Calculated properties

| compound | symmetry | expt. | functional | remark | E_f [eV atom⁻¹] |
|---|---|---|---|---|---|
| B6CrV2 | P6/mmm | - | RPA@PBEsol | doubtful: it includes the strain energy of another functional's geometry | -0.6 |
| SnWSe4 | P2/m | - | rVV10 | - | -0.2 |
| C6Cl8O4 | P-1 | - | SevenNet-0+D3(BJ) (machine-learned potential) | doubtful: it relaxed to a cell whose proportions differ from the given one's by over 8% | -0.5 |
| Mo3MnSn2C2 | P3m1 | - | PET-OMat-S (machine-learned potential) | - | 0.0 |
| CsI3 | R-3m | CsI3 (orthorhombic, Pnma): formation enthalpy -361 kJ/mol | hybrid DFT (HSE06) | - | -1.0 |
| O6SrWZr | P312 | - | hybrid DFT (HSE06) | - | -2.9 |
| Ga3Mg2Mn | R-3m | - | hybrid DFT (HSE06) | doubtful: it includes the strain energy of another functional's geometry | -0.1 |
| GaBP2 | P-4m2 | - | DFT-PBEsol | - | -0.2 |
| F6RbU | R-3 | F6RbU (C2/m): formation enthalpy -2720 kJ/mol (298.15 K, solution calorimetry) | hybrid DFT (HSE06) | - | -3.7 |
| N3SiSr3 | R-3 | - | hybrid DFT (HSE06) | - | -0.9 |
| V3Re5 | P4/mmm | - | DFT (r2SCAN) | - | -0.3 |
| PbZn3Se3Te | Imm2 | - | hybrid DFT (HSE06) | - | -0.6 |
| Al3Co2Cu2 | I4mm | - | r2SCAN+rVV10 | doubtful: it includes the strain energy of another functional's geometry | -0.3 |
| BaNiSn2 | Cmcm | - | SevenNet-l3i5 (machine-learned potential) | - | -0.5 |
| AgCl6FrGaK | F-43m | - | DFT (r2SCAN) | - | -1.6 |
| ordered Fe2CoSn0.25Ge0.75 | P-43m | - | DFT-PBEsol | - | -0.1 |
| Cd2HgSe3 | Imm2 | - | GAM | - | -0.4 |
| Mg2NiO6Pd | R3 | - | DFT (r2SCAN) | - | -1.7 |
| MoNb2Ru | P4/mmm | - | RPA@r2SCAN | - | -0.3 |
| CN4Ta3W2 | P3m1 | - | hybrid DFT (HSE06) | - | -0.8 |
| Ge5Se4SnTe2 | Pmm2 | - | PET-OMAD-S (machine-learned potential) | - | -0.1 |
| AgBSe2 | I-42d | - | PBEsol+D3(BJ) | - | 0.0 |
| AlBGa3Sb5 | R3m | - | N12 | - | 0.1 |
| Al4B3P7 | Imm2 | - | SCAN | doubtful: it includes the strain energy of another functional's geometry | -0.4 |
| C6H2B2Cl2Se4 | P-1 | - | rVV10 | - | -0.1 |
| ordered Mg0.75Zn0.25Se0.5Te0.5 | Pmm2 | - | DFT (r2SCAN) | - | -1.1 |
| AuSb | P21/m | - | RPA@r2SCAN | doubtful: it includes the strain energy of another functional's geometry | 0.0 |
| Ce3Te4 | I-43d | formation enthalpy -1140 kJ/mol (calorimetry) | MACE-MPA-0 (machine-learned potential) | - | -1.4 |
| AgCo3In2Ni2 | R3m | - | BEEF-vdW | - | 0.2 |
| NaInBiH | P63mc | - | hybrid DFT (HSE06) | - | -0.2 |
| As5B2Ga3 | Imm2 | - | PET-OMAD-S (machine-learned potential) | - | -0.1 |
| BeMg3S6Zn2 | Cm | - | hybrid DFT (HSE06) | doubtful: it includes the strain energy of another functional's geometry | -1.2 |